## Os in P63/mmc
optB88-vdW results
theoretical Eg: 0.00 eV
experiment: band gap 0 eV (a metal, no gap)

## Mo1 S4 W1, two-dimensional crystal
r²SCAN results
theoretical Eg: 1.83 eV

## In5PAs4 in I-4m2, (100) surface, 4.3 Å film
r²SCAN results
theoretical Eg: 1.84 eV

## CsICl2 in R-3m, (11-20) surface, 15.0 Å film
HSE06@PBE results
theoretical Eg: 3.17 eV

## orthorhombic Si6 Ta2 W1 in C222, (001) surface plane, 19.7 Å thick
GGA-PBE results
theoretical Eg: 0.00 eV

## tetragonal Pd1 Ti1 Zn2 in P4/mmm, (110) surface plane, 8.5 Å thick
WC results
theoretical Eg: 0.00 eV

## 3R-gallium selenide
r²SCAN+D3(BJ) results
theoretical Eg: 1.26 eV
experiment: band gap 2.0 eV

## trigonal hafnium ditelluride in P-3m1, two-dimensional crystal, 5-layer slab
revPBE results
theoretical Eg: 0.00 eV

## arsenopyrite-type RuSbTe in P2_1/c, (001) surface plane, 12.1 Å thick
HSE06 results
theoretical Eg: 0.00 eV
experiment: bulk RuSbTe (P21/c): band gap 0.5 eV (thermal gap, from data above 500 K, resistivity vs temperature)

## monoclinic As3 Ga1 In2 in Cm
rSCAN results
theoretical Eg: 0.20 eV

## BaSnF4 in P4/nmm
HSE06@PBE results
theoretical Eg: 4.42 eV

## rhombohedral potassium chromium disulfide in R-3m, (11-20) surface plane, 7.2 Å thick
PW91 results
theoretical Eg: 0.19 eV

## tetragonal Ag1 Br1 Cl3 Li3 in I4mm, (100) surface plane, 10.3 Å thick
HSE03 results
theoretical Eg: 3.94 eV

## cubic cesium hexafluorosilicate in Fm-3m, (110) surface plane, 6.3 Å thick
GGA-PBEsol results
theoretical Eg: 6.51 eV

## orthorhombic Hf1 N1 Ti1 in Cmmm, (010) surface plane, 14.9 Å thick
r²SCAN results
theoretical Eg: 0.00 eV

## hexagonal Ga1 In1 S2 in P6_3mc, two-dimensional crystal, 4-layer slab
rVV10 results
theoretical Eg: 0.59 eV

## thenardite (sodium sulfate) in Fddd, (010) surface plane, 12.2 Å thick
HSE03 results
theoretical Eg: 5.81 eV

## monoclinic Ba1 C1 Cl1 N1 S1 in P2_1/m, (010) surface plane, 4.6 Å thick
HSE06@PBE results
theoretical Eg: 5.36 eV

## W2MoSi3Ge3 in C2
HSE06 results
theoretical Eg: 0.24 eV

## SnPbSi2S6 in R3
PBE0@PBE results
theoretical Eg: 2.34 eV

## orthorhombic Fe1 Ni2 Pt1 in Imma, (110) surface plane, 8.5 Å thick
BLYP results
theoretical Eg: 0.00 eV

## rhombohedral silver in R-3m, (0001) surface plane, 4.7 Å thick
PBE+D3 results
theoretical Eg: 0.00 eV
experiment: bulk Ag (Fm-3m): band gap 0 eV (a metal, no gap)

## Cd in Fm-3m
PBE+D3(BJ)+SOC results
theoretical Eg: 0.00 eV
experiment: Cd (P63/mmc): band gap 0 eV (a metal, no gap)

## InGaAl2Se6 in Pm
GW (G0W0 from PBE) results
theoretical Eg: 1.89 eV

## As1 Ga1 In1 P1, (11-20)-oriented film, thickness: approx. 8 Å, indexing: ordered cell
r²SCAN+rVV10 results
theoretical Eg: 1.69 eV

## β-silicon nitride
HSE06@PBE results
theoretical Eg: 5.79 eV
experiment: Si3N4 (amorphous): band gap 5.0 eV (298 K)

## Si2N2O in Cmc21, (010) surface, 8.3 Å film
r²SCAN results
theoretical Eg: 3.56 eV

## Au in Im-3m, (110) surface, 11.5 Å film
GGA-PBEsol results
theoretical Eg: 0.00 eV
experiment: bulk Au (Fm-3m): band gap 0 eV (a metal, no gap)

## tetragonal zirconia, (101) surface plane, 5.9 Å thick
HSE06 results
theoretical Eg: 5.22 eV
experiment: bulk ZrO2 (tetragonal, P42/nmc): band gap 5.8 eV

## Sc2AlN3 in Immm
LDA results
theoretical Eg: 0.34 eV

## α-germanium selenide, two-dimensional crystal, 3-layer slab
HSE06 results
theoretical Eg: 1.41 eV
experiment: GeSe (Pnma): band gap 1.26 eV (nanostructure, 4 layers, diffuse reflectance)

## hexagonal Mo1 Ru3 in P6_3/mmc
GGA-PBEsol results
theoretical Eg: 0.00 eV